A (110)-oriented surface of inverse spinel nickel ferrite (Imma, No. 74) was studied in r2SCAN+U, where its ionization energy equals 5.60 eV.
Within r2SCAN+rVV10, Ca2InCl5 (P21/c) is found to have a total magnetic moment per atom of 0.00 μB/atom.
Within DFT (r2SCAN), CdAl2GeN4 (Pmn21, No. 31) is found to have a total magnetic moment per atom of 0.00 μB/atom.
Within DFT (r2SCAN), Ta4Nb4C3 (P3m1, No. 156) (no spin) is found to have a D_calc of 11.42 g/cm³, a cohesive energy (E_coh) of 7.72 eV per atom and a Fermi-level density of states of 0.594 per eV per atom.
A neutral missing Al atom in CdAlSbTe (R3m, No. 160) (Al-rich) was studied in r2SCAN+rVV10, where its energy of formation equals 0.20 eV.
Au9Si2O8(NO3) (P1, No. 1) was studied in DFT (r2SCAN), where its calculated smallest direct gap equals 0.39 eV.
trigonal Bi2Ge2Te5 was studied in r2SCAN+rVV10, where its modulus of rigidity equals 24 GPa and its modulus of elasticity in tension equals 59 GPa.
When Pb3O4 (P42/mbc) is measured, the volume is 18.20 Å³/atom (293 K, diffraction). Pb3O4 (P42/mbc) was studied in r2SCAN+rVV10, where its volume equals 18.3 Å³/atom.
K4CaF6 (R-3c, No. 167) was studied in DFT (r2SCAN), where its total magnetic moment per atom equals 0.00 μB/atom.
Within r2SCAN+rVV10, AgSb2Te3Cl (P21/m) is found to have a bulk modulus of 35 GPa.
Within DFT (r2SCAN), ZrSnF6 (R-3) is found to have a ΔHf of -3.37 eV per atom.
Within RPBE, the (210) surface of Y2InGe2 (P4/mbm) is found to have a RPBE molecular adsorption energy of N2 of -0.36 eV.
SrCo2V2O8 (strontium cobalt vanadate) (I41/acd, No. 142) was studied in r2SCAN+U, where its volume equals 12.2 Å³/atom.
BaO2·8H2O (C2/c) was studied in DFT (r2SCAN), where its modulus of rigidity equals 13 GPa and its modulus of elasticity in tension equals 34 GPa.
A dilute Ni solute in Sc2Co3Ge5 (Cmc21) was studied in DFT (PBEsol), where its enthalpy of solution of Ni substituting for Co equals -1.00 eV, its Co-site substitutional solution enthalpy of Ni at solute saturation equals -0.32 eV and its Ni_Co defect relaxation volume ΔV_rel equals 0.4 Å³.
Within DFT (r2SCAN), a (110)-oriented surface of MgHfCu4 (F-43m, No. 216) is found to have a surface energy γ of 1.76 J m-2.
InGa3N4 (P-43m, No. 215) was studied in HSE06 with spin-orbit coupling where it matters, over all directions, where its effective mass of electrons equals 0.17 m_0.
Sr3Al2O6 (tristrontium aluminate) (I4/mmm, No. 139) was studied in DFT (r2SCAN), where its total magnetic moment per atom equals 0.00 μB/atom.
Ca2H3Br (P-3m1, No. 164) was studied in DFT (r2SCAN), where its volume equals 15.0 Å³/atom.
A (130)-oriented surface of InSb15Br48 (Cm, No. 8) was studied in r2SCAN+rVV10 (remark: perhaps lowered by a distortion), where its surface energy γ equals 0.17 J m-2.
Measurements on AlTaO4 (C2/m) find a volume of 11.73 Å³/atom (diffraction). AlTaO4 (aluminum tantalate) (Cmmm, No. 65) was studied in hybrid DFT (HSE06), where its volume equals 10.3 Å³/atom.
Mo2O(PO4)2 (Pnma) was studied in r2SCAN+U, where its bulk modulus equals 70 GPa.
Li2TiO3 (C2/c) was studied in hybrid DFT (HSE06), where its volume equals 8.6 Å³/atom.
Within DFT (r2SCAN), Pd5Al3 (I4/mmm, No. 139) is found to have a modulus of rigidity of 55 GPa and a modulus of elasticity in tension of 148 GPa.
Experiment gives PdTl2 (I4/mcm) a volume of 21.58 Å³/atom (diffraction). PdTl2 (I4/mcm, No. 140) was studied in DFT (r2SCAN), where its volume equals 22.5 Å³/atom.
Interstitial O in Li5Sr2Pd5 (Pmmm) was studied in DFT (r2SCAN), where its binding energy Eb of one inserted O atom equals 5.20 eV, its volume change on inserting one O atom equals 4.2 Å³ and its total magnetic moment of the cell with one extra O atom relative to the pristine cell equals 0.00 μ_B.
Within HSEsol, CaAg4Zn7In4Te16 (I-4) (no spin) is found to have a volume of 31.1 Å³/atom.
Within r2SCAN+U, PbNi8Co3(PO4)8 (P1, No. 1) is found to have a ΔHf of -1.99 eV per atom.
GaOF (P41212, No. 92) was studied in G0W0@r2SCAN, where its calculated direct–fundamental quasiparticle gap difference (G₀W₀, electron–hole interaction neglected) equals 0.00 eV.
A (10-12)-oriented surface of SrY2Se3 (P-3m1, No. 164) was studied in DFT (r2SCAN), where its vacuum work function equals 2.11 eV.
Within r2SCAN+rVV10, a (111)-oriented surface of Gd2Os (Fm-3m, No. 225) is found to have a surface energy γ of 1.12 J m-2.
Sn7SiO16 (Immm, No. 71) was studied in DFT (r2SCAN), where its volume equals 11.5 Å³/atom.